CsRbSnF6 (P-3m1) (P-3m1 configuration, 100% heteroatomic pairs) was studied in GGA-PBEsol, where its electron effective mass m* equals 0.66 m0.

beta-zinc pyrovanadate (C2/m) (6 GPa) was studied in PET-OMAD-S (machine-learned potential), where its volume per atom equals 11.4 Å³ per atom. When Zn2V2O7 (C2/m) at ambient pressure is measured, the volume is 12.71 Å³/atom (diffraction).

Within PBE+D3(BJ), SnGeSi6O16 (C2) (-2% biaxial strain in the (010) plane) is found to have an electron effective mass m* of 0.73 m0.

TlHg3 (Pm-3m) was studied in r²SCAN, where its volume per atom equals 27.5 Å³ per atom. Measurements on TlHg3 (Pm-3m) find a volume of 24.72 Å³/atom (diffraction).